K2PbSeTe (P-1), Au substituting for Pb, 1 in 6 by DFT-r2SCAN => theoretical widest gap near the Fermi level 1.152 eV, theoretical gap between filled and empty levels 0.279 eV
InGaZnO4 (R3m), Br substituting for O (next to 3 Ga), 1 in 28 by DFT-HSE06 => theoretical widest gap near the Fermi level 2.513 eV, theoretical gap between filled and empty levels 0.000 eV [observed: undoped InGaZnO4 (R-3m): band gap 3.5 eV (single crystal)]
KRhO<sub>2</sub> (R-3m, No. 166), substitutional cobalt on the rhodium site, substitution level 1/7 by DFT-HSE06 => theoretical widest gap near the Fermi level 3.067 eV, theoretical gap between filled and empty levels 3.067 eV
HfZrPtS<sub>6</sub> (P3m1, No. 156), substitutional phosphorus on the sulfur site (site 5 of 6), substitution level 1/24 by r2SCAN+rVV10 => theoretical widest gap near the Fermi level 0.261 eV, theoretical gap between filled and empty levels 0.261 eV
Zn<sub>3</sub>S<sub>2</sub>Se (P3m1, No. 156) by DFT-r2SCAN => theoretical widest gap near the Fermi level 2.125 eV, theoretical gap between filled and empty levels 2.125 eV
HfFeZn<sub>4</sub> (F-43m, No. 216) by AM05 => theoretical widest gap near the Fermi level 0.581 eV, theoretical gap between filled and empty levels 0.581 eV
PbFCl-type NdSeF by HSE12s => theoretical widest gap near the Fermi level 1.595 eV, theoretical gap between filled and empty levels 1.595 eV, largest spin moment on one atom 2.951 μB
Cd<sub>3</sub>S<sub>2</sub>Se (Fdd2, No. 43), substitutional antimony on the selenium site, substitution level 1/4 by ωB97X => theoretical widest gap near the Fermi level 1.089 eV, theoretical gap between filled and empty levels 0.000 eV
Ba<sub>2</sub>CdPoO<sub>6</sub> (Fm-3m, No. 225), substitutional phosphorus on the polonium site, substitution level 1/4 by revM06 => theoretical widest gap near the Fermi level 1.596 eV, theoretical gap between filled and empty levels 0.000 eV, net spin moment of the cell 1 μB, largest spin moment on one atom 0.165 μB
chalcopyrite CuBSe<sub>2</sub> (I-42d, No. 122), substitutional germanium on the copper site, substitution level 1/10 by RS-DDH => theoretical widest gap near the Fermi level 0.840 eV, theoretical gap between filled and empty levels 0.339 eV, net spin moment of the cell 0.998 μB, largest spin moment on one atom 0.236 μB
SnSe5 (C2/m), Al substituting for Sn, 1 in 6 by MGGAC => theoretical widest gap near the Fermi level 0.873 eV, theoretical gap between filled and empty levels 0.000 eV
zinc aluminate spinel (Fd-3m, No. 227), substitutional gold on the aluminum site, substitution level 1/16 by DFT (LDA) (remark: doubtful) => theoretical widest gap near the Fermi level 1.633 eV
CTAS (Ca<sub>3</sub>Al<sub>3</sub>Si<sub>2</sub>TaO<sub>14</sub>), neutral oxygen monovacancy (next to 1 Al and 1 Si), periodic cell with 46 atoms by DFT-HSE06 => theoretical widest gap near the Fermi level 4.835 eV, theoretical gap between filled and empty levels 4.835 eV
Ag<sub>2</sub>HgGeSe<sub>2</sub>Te<sub>2</sub> (C2, No. 5), substitutional cadmium on the mercury site, substitution level 1/4 by GW (G₀W₀@HSE06) => theoretical widest gap near the Fermi level 0.497 eV, theoretical gap between filled and empty levels 0.497 eV
CdZn<sub>4</sub>O<sub>5</sub> (I-4m2, No. 119), substitutional gallium on the cadmium site, substitution level 1/5 by DFT-HSE06 => theoretical widest gap near the Fermi level 1.749 eV, theoretical gap between filled and empty levels 0.000 eV
wolframite-type scandium orthoniobate, substitutional silver on the niobium site, substitution level 1/4 by DFT-r2SCAN => theoretical widest gap near the Fermi level 2.314 eV, theoretical gap between filled and empty levels 1.093 eV [observed: undoped ScNbO4 (monoclinic wolframite-type, P2/c): band gap 4.8 eV (powder, UV-vis diffuse reflectance)]
scandium oxide fluoride (P4<sub>1</sub>2<sub>1</sub>2, No. 92), substitutional chlorine on the oxygen site, 12.5% Cl doping by DFT-HSE06 (remark: doubtful: this method may have relaxed the cell to another structure than the given one) => theoretical widest gap near the Fermi level 5.266 eV, theoretical gap between filled and empty levels 0.957 eV, largest spin moment on one atom 0.587 μB
tetragonal calcium wolframate, substitutional magnesium on the tungsten site, substitution level 1/8 by HISS => theoretical widest gap near the Fermi level 4.379 eV, theoretical gap between filled and empty levels 4.379 eV, net spin moment of the cell 4 μB, largest spin moment on one atom 0.834 μB
CaOBr, 2D form by DFT-HSE06 => theoretical widest gap near the Fermi level 4.912 eV, theoretical gap between filled and empty levels 4.912 eV
discandium trisulfide (Fddd, No. 70), substitutional germanium on the sulfur site (site 2 of 2), substitution level 1/24 by DSH => theoretical widest gap near the Fermi level 1.213 eV, theoretical gap between filled and empty levels 1.213 eV, net spin moment of the cell 2 μB, largest spin moment on one atom 0.579 μB [observed: undoped Sc2S3 (Fddd): band gap 2.8 eV]
K<sub>2</sub>AgVSe<sub>4</sub> (Fddd, No. 70) by HISS => theoretical widest gap near the Fermi level 2.339 eV, theoretical gap between filled and empty levels 2.339 eV
chalcostibite copper antimony disulphide (Pnma, No. 62) by HISS => theoretical widest gap near the Fermi level 1.919 eV, theoretical gap between filled and empty levels 1.919 eV [observed: optical gap 1.4 eV (taken as an indirect edge, at an unstated temperature, by diffuse reflectance, on a powder)]
tetragonal silver indium disulfide, substitutional oxygen on the sulfur site, substitution level 1/16 by DFT-r2SCAN => theoretical widest gap near the Fermi level 0.691 eV, theoretical gap between filled and empty levels 0.691 eV [observed: undoped AgInS2 (chalcopyrite, I-42d): band gap 1.9 eV]
PdZnF<sub>4</sub> (I-4, No. 82), neutral fluorine interstitial, periodic cell with 24 atoms by DSH => theoretical widest gap near the Fermi level 3.916 eV, theoretical gap between filled and empty levels 3.916 eV, net spin moment of the cell 1 μB, largest spin moment on one atom 0.446 μB
Rb<sub>2</sub>LiInF<sub>6</sub> (Fm-3m, No. 225) by r2SCAN+rVV10 => theoretical widest gap near the Fermi level 6.541 eV, theoretical gap between filled and empty levels 6.541 eV
TiAuAl (F-43m, No. 216), substitutional scandium on the titanium site, substitution level 1/8 by optB88-vdW => theoretical widest gap near the Fermi level 0.698 eV, theoretical gap between filled and empty levels 0.000 eV
CuPN<sub>2</sub> (I-42d, No. 122), substitutional platinum on the copper site, substitution level 1/8 by PBE0 (remark: doubtful) => theoretical widest gap near the Fermi level 2.294 eV
hafnium(IV) silicate (I4<sub>1</sub>/amd, No. 141), substitutional carbon on the oxygen site, substitution level 1/24 by DFT-HSE06 (remark: doubtful) => theoretical widest gap near the Fermi level 2.805 eV [observed: undoped HfSiO4 (amorphous): band gap 6.0 eV]
Ga2Al3P5 (I-4m2), S substituting for P (site 1 of 3), 1 in 25 by PBEsol+D3(BJ) => theoretical widest gap near the Fermi level 1.496 eV, theoretical gap between filled and empty levels 0.000 eV
cubic indium digermanate, substitutional tungsten on the germanium site, substitution level 1/8 by BEEF-vdW (remark: doubtful: the moment doesn't fit the electron count, so bands are partly filled on this k-mesh) => theoretical widest gap near the Fermi level 1.347 eV, theoretical gap between filled and empty levels 0.000 eV [observed: undoped In2Ge2O7 (C2/m): band gap 4.43 eV]
LiYMo<sub>3</sub>O<sub>8</sub> (P3m1, No. 156), substitutional sulfur on the oxygen site (next to 1 Li), substitution level 1/24 by HSEsol => theoretical widest gap near the Fermi level 2.533 eV, theoretical gap between filled and empty levels 2.533 eV
K<sub>11</sub>SrNa<sub>4</sub>Ag<sub>8</sub>As<sub>8</sub> (Cm, No. 8) by DFT-PBEsol => theoretical widest gap near the Fermi level 0.786 eV, theoretical gap between filled and empty levels 0.000 eV